First-principles data

Q: What does r2SCAN give for Ba2NiN2 [I4/mmm]?
A: The net magnetic moment μ is 0.40 μ_B/atom.

Q: What does PBEsol give for a (11-20)-oriented surface of CsCrVCl<sub>6</sub> [P312] (12.4 Å thick film)?
A: The net magnetic moment μ is 0.67 μ_B/atom.

Q: What does PBEsol give for CsErS<sub>2</sub> [R-3m]?
A: The net magnetic moment μ is 0.75 μ_B/atom.

Task: estimate the r2SCAN result for a (10-10)-oriented surface of Fe<sub>3</sub>Al<sub>2</sub>Si [P6<sub>3</sub>/mmc] (12.4 Å thick film).
Answer: net magnetic moment μ 0.99 μ_B/atom

Task: estimate the LDA result for IrNi<sub>5</sub> [P-62m].
Answer: net magnetic moment μ 0.62 μ_B/atom

Q: What does PBEsol give for Ru<sub>2</sub>IrCo<sub>4</sub> [Cm]?
A: The net magnetic moment μ is 0.81 μ_B/atom.

Task: estimate the r2SCAN result for a (100)-oriented surface of Co<sub>3</sub>B (tricobalt boride) [Pnma] (5.1 Å thick film).
Answer: net magnetic moment μ 1.19 μ_B/atom

Q: What does HSE06 give for Ca3MnGa3Ge2 [P-62m]?
A: The net magnetic moment μ is 0.43 μ_B/atom.

Task: estimate the vdW-DF-cx result for a (100)-oriented surface of D022 VPt<sub>3</sub> (5.8 Å thick film).
Answer: net magnetic moment μ 0.35 μ_B/atom

Q: What does HSEsol give for the (100) surface of CuTa2O6 [P-1] (10.9 Å film) (remark: not the ground state)?
A: The net magnetic moment μ is 0.11 μ_B/atom.

Task: estimate the r2SCAN result for a thin (110)-oriented layer of MnAl<sub>4</sub> (~9 Å thick ({210} of the parent cubic lattice), outermost Al replaced by Tl).
Answer: net magnetic moment μ 0.47 μ_B/atom

Q: What does PBEsol give for Mn2Fe2Co3 [Imm2] (remark: doubtful)?
A: The net magnetic moment μ is 0.52 μ_B/atom.

Task: estimate the r2SCAN+rVV10 result for Ir<sub>4</sub>YBiO<sub>12</sub> [C2/m].
Answer: net magnetic moment μ 0.27 μ_B/atom

Q: What does HSE06 give for a (100)-oriented surface of NbNi<sub>8</sub> [I4/mmm] (15.0 Å thick film)?
A: The net magnetic moment μ is 0.47 μ_B/atom.

Task: estimate the r2SCAN result for EuZnIn [Imm2].
Answer: net magnetic moment μ 2.39 μ_B/atom
In the lab, EuZnIn (alloy, Imma) shows a saturation moment per atom of 2.333 μB (in a saturating field, 5 K, magnetisation).

Task: estimate the HSE06 result for a (110) film of TiMnIrZn (about 8 Å thick, with Ta for the outermost Ti).
Answer: net magnetic moment μ 0.87 μ_B/atom